{"formula": "Hf4P2SeS3Cl2", "case": "two-dimensional crystal", "xc": "HSE", "remark": "doubtful", "ionization potential [eV]": 5.70}
{"formula": "Cd3Se2Te", "sg": "P63mc", "case": "(10-10) slab, 3.8 Å thick layer", "xc": "GGA-PBEsol", "ionization potential [eV]": 5.34}
{"formula": "hexagonal La2O3", "sg": "P-3m1", "case": "(0001) surface, 6.0 Å film", "xc": "PBE+D3", "ionization potential [eV]": 5.52}
{"formula": "AlTaO4", "sg": "C2/c", "case": "(010) surface, 15.0 Å film", "xc": "GGA-PBEsol", "ionization potential [eV]": 7.03}
{"formula": "BaYbPBr", "sg": "R3m", "case": "(11-20) surface, 8.9 Å film", "xc": "GGA-PBE", "remark": "4f levels left out", "ionization potential [eV]": 3.41}
{"formula": "InCu3O2", "sg": "R-3m", "case": "(0001) surface, 6.5 Å film", "xc": "RPBE", "ionization potential [eV]": 4.58}
{"formula": "wurtzite HgTe", "sg": "P63mc", "case": "(11-20) surface, 11.5 Å film", "xc": "GGA-PBEsol", "ionization potential [eV]": 4.99, "experimental value": "HgTe (F-43m): ionisation energy = 5.5 eV (photoelectric threshold)"}
{"formula": "hexagonal cadmium telluride", "case": "(10-10) slab, 15.9 Å thick layer", "xc": "r²SCAN", "ionization potential [eV]": 5.50, "experimental value": "CdTe (F-43m): ionisation energy = 5.8 eV"}
{"formula": "CdSbSe3", "case": "two-dimensional crystal", "xc": "SCAN", "ionization potential [eV]": 5.97}
{"formula": "tin zinc selenide SnZnSe2", "sg": "R3m", "case": "two-dimensional crystal, number of layers: 2", "xc": "r2SCAN+D3(BJ)", "remark": "doubtful", "ionization potential [eV]": 4.49}
{"formula": "sodium bismuth oxide Na3BiO4", "sg": "I-42m", "case": "(100) slab, 7.9 Å thick layer", "xc": "GGA-PBE", "ionization potential [eV]": 5.87}
{"formula": "nickel phosphorus trisulfide (NiPS3)", "sg": "C2/m", "case": "two-dimensional crystal, layer number N = 1", "xc": "r2SCAN+rVV10", "remark": "not the ground state", "ionization potential [eV]": 5.65, "experimental value": "NiPS3 (C2/m): ionisation energy = 6.2 eV (UV photoelectron spectroscopy)"}
{"formula": "ordered Sn0.25Si0.25Ge0.5", "sg": "R3m", "case": "(11-20) slab, 4.1-Å-thick slab passivated with hydrogen", "xc": "WC", "ionization potential [eV]": 4.96}
{"formula": "ordered NiCl1.5Br0.5", "sg": "C2/m", "case": "two-dimensional crystal, number of layers: 2", "xc": "DFT-LDA", "ionization potential [eV]": 6.03}
{"formula": "GaAlPSb", "sg": "P3m1", "case": "(11-20) surface, 4.1 Å film", "xc": "GGA-PBE", "ionization potential [eV]": 5.42}
{"formula": "4H-zinc sulfide", "sg": "P63mc", "case": "(10-10) slab, 10.0 Å thick layer", "xc": "r²SCAN", "ionization potential [eV]": 6.09, "experimental value": "ZnS (phase not stated): ionisation energy = 7.6 eV"}
{"formula": "lithium scandium indium oxide Li2ScInO4", "sg": "I-4m2", "case": "(100) slab, 4.2 Å thick layer", "xc": "r²SCAN", "ionization potential [eV]": 5.47}
{"formula": "3R-MoSSe", "sg": "R3m", "case": "sheet, 2 layers", "xc": "PBE+D3(BJ)", "remark": "doubtful", "ionization potential [eV]": 4.47}
{"formula": "thallium vanadium carbide TlVC2", "sg": "R3m", "case": "(11-20) slab, 7.0 Å thick layer", "xc": "DFT-LDA", "ionization potential [eV]": 4.16}
{"formula": "sodium lanthanum oxide (NaLaO2)", "sg": "R-3m", "case": "(11-20) slab, 5.4 Å thick layer", "xc": "SCAN", "ionization potential [eV]": 3.49}
{"formula": "guanajuatite (bismuth selenide)", "case": "(100) slab, 5.8 Å thick layer", "xc": "r²SCAN", "ionization potential [eV]": 5.75}
{"formula": "strontium telluride (SrTe)", "case": "(110) surface slab, about 9 Å thick, with lead in place of the outermost strontium", "xc": "r²SCAN", "ionization potential [eV]": 5.15}
{"formula": "zinc telluride (ZnTe)", "sg": "F-43m", "case": "(110) slab, 10.7 Å thick layer", "xc": "r2SCAN+D3(BJ)", "ionization potential [eV]": 5.38, "experimental value": "ionisation energy = 5.76 eV ((110) face)"}
{"formula": "BiTl2SbSe4", "sg": "C2/m", "case": "(010) slab, 8.4 Å thick layer", "xc": "GGA-PBEsol", "ionization potential [eV]": 4.65}
{"formula": "CdHgSSe", "sg": "R3m", "case": "(11-20) surface, 4.2 Å film", "xc": "GGA-PBEsol", "ionization potential [eV]": 5.62}
{"formula": "silicon-I", "case": "(110) slab, 3.8-Å-thick slab passivated with hydrogen", "xc": "DFT-LDA", "ionization potential [eV]": 5.21}
{"formula": "silver copper sulfide (AgCuS)", "sg": "Cmcm", "case": "(010) slab, 3.4 Å thick layer", "xc": "PBE+D3(BJ)", "ionization potential [eV]": 5.24}
{"formula": "B2NP", "case": "(11-20) surface slab, thickness t ≈ 7 Å (ordered-cell indices), Sb substitution at the outermost P sites", "xc": "GGA-PBEsol", "ionization potential [eV]": 4.46}
{"formula": "zinc germanium nitride (ZnGeN2)", "sg": "P21/c", "case": "(010) slab, 15.9 Å thick layer", "xc": "HSE06@PBE", "ionization potential [eV]": 6.87}
{"formula": "ordered Cd0.5Zn0.5S", "case": "(11-20) surface slab, thickness t ≈ 8 Å (ordered-cell indices), O substitution at the outermost S sites", "xc": "HSE06@PBE", "ionization potential [eV]": 6.76}
{"formula": "indium gallium aluminum antimonide InGaAlSb3", "sg": "P3m1", "case": "(11-20) slab, 8.9 Å thick layer", "xc": "SCAN", "ionization potential [eV]": 4.81}
{"formula": "CuPN2", "sg": "I-42d", "case": "(110) surface, 4.6 Å film", "xc": "r²SCAN", "ionization potential [eV]": 5.60}